Computed values

ordered Mg0.5Zn0.5Sn0.5Si0.5O3 (R3) was studied in rigid-ion Morse (force field), where its average volume per atom equals 10.2 Å^3/atom.
spinel Cr2CdS4 (Fd-3m) (spins alternating (001) planes) was studied in DFT-r2SCAN, where its average volume per atom equals 19.4 Å^3/atom. Measurements on Cr2CdS4 (Fd-3m) find a volume of 19.05 Å³/atom (diffraction).
Within MACE-MPA-0 (machine-learned potential), TiZrSnBaO6 (F-43m) is found to have an average volume per atom of 13.8 Å^3/atom.
Within DFT-r2SCAN, ZrWSn2Se4S4 (C2/m) (+0.75% biaxial strain in the (100) plane) is found to have an average volume per atom of 25.6 Å^3/atom.
NiRu5Ta2Ti2 (P4mm) (-1.2% uniaxial strain along [100]) was studied in DFT-PBEsol, where its average volume per atom equals 14.2 Å^3/atom.
ZrSiO4 (R-3m) was studied in DFT-PBEsol, where its average volume per atom equals 9.3 Å^3/atom. Experiment gives ZrSiO4 (I41/amd) a volume of 10.97 Å³/atom (diffraction).
AgCsO (I4/mmm) (started as I-4m2) was studied in DFT (LDA), where its average volume per atom equals 25.2 Å^3/atom. When AgCsO (I4/mmm) is measured, the volume is 26.96 Å³/atom (diffraction).
LuBaNa3Se4 (P-43m) (+1.5% uniaxial strain along [001]) was studied in DFT-PBEsol, where its average volume per atom equals 32.7 Å^3/atom.
ordered Si0.5Ge0.5 (P-3m1) was studied in DFT-PBEsol, where its average volume per atom equals 21.4 Å^3/atom.
Mo2Ni (Fm-3m) was studied in DFT (LDA), where its average volume per atom equals 15.0 Å^3/atom.
Within SevenNet-l3i5+D3(BJ) (machine-learned potential), ordered Ba0.5Sr0.5TeO3 (Pm) (+2% biaxial strain in the (001) plane) is found to have an average volume per atom of 18.0 Å^3/atom.
Within DFT-PBEsol, InZnKH6 (P-6m2) is found to have an average volume per atom of 14.9 Å^3/atom.
ordered Sc0.5Ga0.5N (R-3m) (-1.5% uniaxial strain along [11-20]) was studied in DFT-PBEsol, where its average volume per atom equals 10.2 Å^3/atom.
Within DFT-PBE, half-Heusler BiNiMg (at 2 GPa) is found to have an average volume per atom of 20.0 Å^3/atom.
CdSnF4 (R-3m) was studied in DFT-PBEsol, where its average volume per atom equals 14.6 Å^3/atom.
Cu was studied in DFT-PBE, where its average volume per atom equals 12.0 Å^3/atom. Measurements on it find a volume of 11.81 Å³/atom (diffraction).